Simulation summary

crystal & space group & system & theory & result & expt. \\
\hline
NaCl-type YbAs & - & - & r²SCAN+rVV10, corrected for spin-orbit coupling & formation energy -1.49 eV atom⁻¹ & formation enthalpy = -61.8 kcal/mol (NaCl structure) \\
1T-NiTe₂ & P-3m1 & - & BEEF-vdW & longitudinal sound speed 3.02 km/s; shear sound velocity 1.59 km/s; T_Debye 170 K & - \\
rock-salt LaS & Fm-3m & - & DFT (PBE) & formation energy -2.17 eV atom⁻¹ & formation enthalpy = -456 kJ/mol (298 K) \\
FeDyO₃ orthoferrite & - & - & r²SCAN+rVV10, with HSE06's ε∞ & static dielectric constant ε_0 26.8 & static permittivity = 24.2 (along b, 2 K, LCR meter at 27 kHz) \\
Ag₅SbS₄ & Cmc2₁ & geometry: r2SCAN & r²SCAN0 & calculated energy band gap 2.51 eV & band gap = 1.62 eV (stephanite, powder, diffuse reflectance spectroscopy) \\
A15 AuZr₃ & - & - & vdW-DF3-opt2 & V/N 20.5 Å³ per atom & volume = 20.64 Å³/atom (diffraction) \\
cubic Laves phase Cu₂Mg & - & - & PET-MAD, Reuss's bound at 300 K, on a structure that the potential relaxed and DFT didn't & B_0 85 GPa & bulk modulus = 87.99 GPa (298 K, adiabatic) \\
body-centered cubic Na & - & - & AM05 & length of lattice vector a 4.211 Å & a = 4.23 Å (bcc, near the 23 K bcc-hcp transformation) \\